{"formula": "BaTaS3", "sg": "P63/mmc", "xc": "DFT-PBE", "V/N [Å³ per atom]": 24, "measured": "volume 23.31 Å³/atom (diffraction)"}
{"formula": "WMo2S6", "sg": "Cm", "xc": "SevenNet-l3i5+D3(BJ) (machine-learned potential)", "V/N [Å³ per atom]": 17}
{"formula": "hexagonal BrCl2ISr2", "sg": "P-6m2, hexagonal", "xc": "PET-OMAD-S (machine-learned potential)", "V/N [Å³ per atom]": 43}
{"formula": "monoclinic Ge2MgO6Zn", "sg": "C2/c, monoclinic", "xc": "SevenNet-l3i5 (machine-learned potential)", "V/N [Å³ per atom]": 12}
{"formula": "PtPdGe2", "sg": "Pmn21", "xc": "DFT-PBEsol", "V/N [Å³ per atom]": 16}
{"formula": "monoclinic Cd2HgSe4Zn", "sg": "Pc, monoclinic", "xc": "DFT-PBE", "V/N [Å³ per atom]": 28}
{"formula": "AlNbN2", "sg": "R-3m", "xc": "MACE-MPA-0 (machine-learned potential)", "V/N [Å³ per atom]": 10}
{"formula": "monoclinic B8CrFe", "sg": "P2/m, monoclinic", "xc": "DFT-PBEsol", "V/N [Å³ per atom]": 7}
{"formula": "Sn2GeSi9", "sg": "P31m", "xc": "DFT-PBEsol", "V/N [Å³ per atom]": 22}
{"formula": "trigonal Co2Ge2Ni", "sg": "P3m1, trigonal", "xc": "DFT (LDA)", "V/N [Å³ per atom]": 12}
{"formula": "CsCl-type LiAg", "sg": "Pm-3m", "xc": "PET-OMat-S (machine-learned potential)", "V/N [Å³ per atom]": 16, "measured": "volume 15.90 Å³/atom (diffraction)"}
{"formula": "Cd5SeTe4", "sg": "R3m", "xc": "SevenNet-0 (machine-learned potential)", "V/N [Å³ per atom]": 35}
{"formula": "Hf5ZrN8", "sg": "R-3m", "xc": "DFT-PBEsol", "V/N [Å³ per atom]": 13}
{"formula": "TiAsCl", "sg": "P3m1", "xc": "PET-MAD-S 1.6+D3(BJ) (machine-learned potential)", "V/N [Å³ per atom]": 21}
{"formula": "orthorhombic CdO6Sr5", "sg": "Pmmm, orthorhombic", "xc": "PBE+D3", "V/N [Å³ per atom]": 16}
{"formula": "cubic Li4Nb3Ti", "sg": "Im-3m, cubic", "xc": "SevenNet-0 (machine-learned potential)", "V/N [Å³ per atom]": 15}